Calculated properties

1. LaYFe2CSi2 in Cm, -2.4% uniaxial strain along [010]: PBEsol calculated band gap 0.00 eV
2. InCuTiCl$_{6}$ in No. 149, (0001) in-plane biaxial strain of -1.5%: r2SCAN0 calculated band gap 2.22 eV
3. Nb2Co2GaBi in I-42d: HSE06 calculated band gap 1.33 eV
4. Co3GaVSe8 in R3m: PBEsol energy of formation -0.48 eV per atom
5. TlCuTiS3 in P21/m: PBEsol volume 19.7 Å³ per atom
6. W$_{5}$S$_{8}$ in No. 12: PET-MAD-S 1.6 (machine-learned potential) lowest optical phonon at the zone centre (negative if imaginary) -80.44 cm⁻¹
7. MgIn$_{2}$S$_{4}$ in No. 186, +1% axial strain along [1$\bar{1}$00] at fixed cross-section: HSE06@PBE calculated band gap 1.41 eV
8. Cu3Ni3Sn2 in Pm: r2SCAN-L density of states within about 0.2 eV of the Fermi level 0.484 states/eV per atom
9. Fe$_{3}$Co$_{3}$Ni$_{2}$ in No. 69: SevenNet-l3i5 (machine-learned potential) lowest optical phonon at the zone centre (negative if imaginary) 79.80 cm⁻¹
10. AgSn$_{2}$InTe$_{4}$ in No. 10, (100) in-plane biaxial strain of -1.5%: PBEsol volume 27.8 Å³ per atom
11. Sr2FePtO6 in R-3: PBEsol density of states within about 0.2 eV of the Fermi level 0.417 states/eV per atom, spin polarisation near the Fermi level 32.32 %, largest spin moment on one atom 2.918 μB
12. Ca$_{3}$SnGe$_{5}$P$_{6}$ in No. 8: MS0 density of states within about 0.4 eV of the Fermi level 0.090 states/eV per atom
13. BaSrPBr in R3m: DSH calculated band gap 2.60 eV
14. Cd$_{5}$S$_{2}$Se$_{2}$Te in No. 12: PET-OMAD-S (machine-learned potential) volume 22.3 Å³ per atom
15. Sn2VReS8 in Imm2: r2SCAN+D3(BJ) density of states within about 0.4 eV of the Fermi level 0.132 states/eV per atom
16. MgCd$_{6}$Te$_{7}$ in No. 160, at the lattice parameters of MgZn$_{6}$Te$_{7}$: HSE06 calculated smallest direct gap 2.290 eV
17. C$_{6}$Al$_{2}$Cl$_{10}$N$_{2}$S$_{4}$ in No. 2, pressurized to 6 GPa: r2SCAN+rVV10 volume 17.2 Å³ per atom [experimental value: C6Al2Cl10N2S4 (P-1) at ambient pressure: volume 22.63 Å³/atom (293 K, diffraction)]
18. WCo$_{5}$ in No. 38: PBEsol+DMFT largest lasting moment of a d shell in the paramagnet 0.625 μB, largest instantaneous moment of a d shell 1.596 μB, mass enhancement of the quasiparticles 1.873
19. Ga$_{5}$As$_{2}$Bi$_{3}$ in No. 119: PBEsol energy of formation -0.04 eV per atom
20. Sc$_{2}$SeTe$_{2}$ in No. 166, (0001) in-plane biaxial strain of +0.8%: HSE06 calculated smallest direct gap 1.855 eV
21. La3MnFeSb3O14 in R-3m: PBEsol energy of formation -2.23 eV per atom
22. PbSn$_{2}$HgSe$_{4}$ in No. 74, ordering with Imma symmetry, 46% of pairs unlike: TM (remark: doubtful: it includes the strain energy of another functional's geometry) energy of formation -0.37 eV per atom
23. Sr$_{2}$CaBr$_{6}$ in No. 12: rev-vdW-DF2 volume 33.8 Å³ per atom
24. ZrSnPt$_{2}$Se$_{8}$ in No. 1, (001) in-plane biaxial strain of +2%: r2SCAN+rVV10 energy relative to the unstrained cell 4.908 meV/atom, mean in-plane stress, positive in tension 1.642 GPa